Simulation summary

Si2S3Se (Cm)
functional: rev-vdW-DF2
calculated widest DOS gap near the Fermi level E_F: 2.480 eV
calculated E_LUMO − E_HOMO: 2.480 eV

Sc2InAl3N6 (Pmm2), O dopant on a N site (O_{N}) (next to 4 Al and 2 In), 1 in 24
functional: hybrid DFT (HSE06)
calculated widest DOS gap near the Fermi level E_F: 2.326 eV
calculated E_LUMO − E_HOMO: 0.000 eV

cubic indium germanate, Ni dopant on an In site (Ni_{In}), 1 in 8
functional: HISS
remark: doubtful
calculated widest DOS gap near the Fermi level E_F: 1.614 eV
experimental value: undoped In2Ge2O7 (C2/m): band gap = 4.43 eV

BeCd4Te5 (Imm2)
functional: DFT (LDA)
calculated widest DOS gap near the Fermi level E_F: 0.760 eV
calculated E_LUMO − E_HOMO: 0.760 eV

wolframite-type magnesium molybdate (P2/c), Re dopant on a Mg site (Re_{Mg}), 1 in 4
functional: M05
remark: doubtful
calculated widest DOS gap near the Fermi level E_F: 1.538 eV
calculated E_LUMO − E_HOMO: 1.538 eV
experimental value: undoped MgMoO4 (C2/m): band gap = 4.97 eV (single crystal, optical absorption edge)

UPbO4 (Pbcm)
functional: hybrid DFT (HSE06)
calculated widest DOS gap near the Fermi level E_F: 3.100 eV
calculated E_LUMO − E_HOMO: 3.100 eV

ordered Cd0.8Zn0.2S0.8Te0.2 (Imm2), neutral vacancy on the S sublattice (V_{S}) (site 3 of 4), 30-atom cell
functional: hybrid DFT (HSE06)
calculated widest DOS gap near the Fermi level E_F: 1.626 eV
calculated E_LUMO − E_HOMO: 1.626 eV

RbK5As2 (P3m1), neutral Cu interstitial, 24-atom cell
functional: hybrid DFT (HSE06)
calculated widest DOS gap near the Fermi level E_F: 0.347 eV
calculated E_LUMO − E_HOMO: 0.000 eV

c-hafnium(IV) nitride, Mn dopant on a Hf site (Mn_{Hf}), 8.33% Mn
functional: SCAN+rVV10
remark: doubtful: the moment doesn't fit the electron count, so bands are partly filled on this k-mesh
calculated widest DOS gap near the Fermi level E_F: 0.239 eV
calculated E_LUMO − E_HOMO: 0.000 eV
experimental value: undoped Hf3N4 (I-43d): band gap = 2.05 eV (soft X-ray absorption and emission spectroscopy)

SiO2 (P212121), Te substituting for Si (site 1 of 2), 1 in 8
functional: GW (G0W0@r2SCAN)
calculated widest DOS gap near the Fermi level E_F: 6.719 eV
calculated E_LUMO − E_HOMO: 6.719 eV
experimental value: undoped SiO2 (phase not stated): band gap = 9.0 eV (indirect)

Li2CdSiO4 (Pmn21), B dopant on a Si site (B_{Si}), 1 in 4
functional: mBJ
calculated widest DOS gap near the Fermi level E_F: 2.700 eV
calculated E_LUMO − E_HOMO: 1.744 eV

InSb2Se3 (P-3m1)
functional: CAM-B3LYP
remark: doubtful
calculated widest DOS gap near the Fermi level E_F: 1.205 eV
calculated E_LUMO − E_HOMO: 1.205 eV

ordered In0.375Ga0.625P (Pmm2), neutral vacancy on the In sublattice (V_{In}) (site 2 of 2), 32-atom cell
functional: DFT-PBEsol
calculated widest DOS gap near the Fermi level E_F: 0.825 eV
calculated E_LUMO − E_HOMO: 0.000 eV

RbMgBiCl6 (P312), neutral Cl self-interstitial (Cl_{i}), 27-atom cell
functional: HSE06+SOC
calculated widest DOS gap near the Fermi level E_F: 3.164 eV
net μ_spin per cell: 0.999 Bohr magnetons
max. atomic spin moment m_s: 0.476 Bohr magnetons
maximum absolute local orbital moment: 0.432 Bohr magnetons

Sc2In3AlN6 (Cm)
functional: hybrid DFT (HSE06)
calculated widest DOS gap near the Fermi level E_F: 2.407 eV
calculated E_LUMO − E_HOMO: 2.407 eV

K2ZnSi2O6 (C2221), P dopant on an O site (P_{O}) (site 4 of 4), 1 in 24
functional: DFT (r2SCAN)
calculated widest DOS gap near the Fermi level E_F: 2.151 eV
calculated E_LUMO − E_HOMO: 1.249 eV